## NaLiNb2O6 (sodium lithium niobium oxide) [No. 146], +1% biaxial strain in the (0001) plane
PBE results
computed smallest direct gap: 3.049 eV

## Pb5S2Se2Te [No. 166]
PBE results
computed smallest direct gap: 0.368 eV

## ScBN2 [R3m]
HSEsol+SOC results
computed smallest direct gap: 3.883 eV

## ε-InSe [No. 187]
LDA results
computed smallest direct gap: 0.203 eV
experiment: band gap = 1.31 eV (4 K, near-band-edge photoluminescence peak)

## CdAs2 (cadmium arsenide) [No. 98], -1% biaxial strain in the (001) plane
PBEsol+D3(BJ) results
remark: doubtful: the gap is so narrow that the bands may be crossed or inverted
computed smallest direct gap: 0.771 eV

## KRbSn2O3 (potassium rubidium tin oxide) [No. 166]
r2SCAN results
computed smallest direct gap: 1.411 eV

## GeSi3O8 [No. 47], at 15 GPa
GW (G₀W₀@PBEsol) results
computed smallest direct gap: 7.511 eV

## SnPtS4 (tin platinum sulfide) [No. 164]
HSE06 results
computed smallest direct gap: 1.987 eV

## wurtzite AlAs [P63mc], -3% biaxial strain in the (0001) plane
GW (G₀W₀@LDA) results
computed smallest direct gap: 2.659 eV
experiment: unstrained AlAs (zinc blende, F-43m): smallest direct gap = 2.9 eV (photoresponse of surface barrier contact)

## B3 ZnO, -1.5% uniaxial strain along [111]
HSE06@PBE results
computed smallest direct gap: 2.427 eV
experiment: unstrained ZnO (zinc blende, F-43m): band gap = 3.27 eV

## 6H-SiC [P63mc], started as P63mc (form 2)
PBE results
computed smallest direct gap: 3.125 eV
experiment: SiC (3C, F-43m): smallest direct gap = 6.0 eV (298 K)

## Ga5AlN6 (gallium aluminum nitride) [No. 146], -1% uniaxial strain along [0001]
HSE06@PBE results
computed smallest direct gap: 3.586 eV

## HfSnO4 (hafnium tin oxide) [No. 166], at 7.5 GPa
HSE06@PBE results
computed smallest direct gap: 4.641 eV

## InGaPAs [Cm], +1.5% uniaxial strain along [010]
AM05 results
computed smallest direct gap: 0.387 eV

## In2Al2S3Se [Pm], -1.5% biaxial strain in the (010) plane
GW (G₀W₀@PBE) results
computed smallest direct gap: 2.361 eV

## SnGe2Si2 [No. 8], +1.5% biaxial strain in the (001) plane
r2SCAN results
computed smallest direct gap: 0.730 eV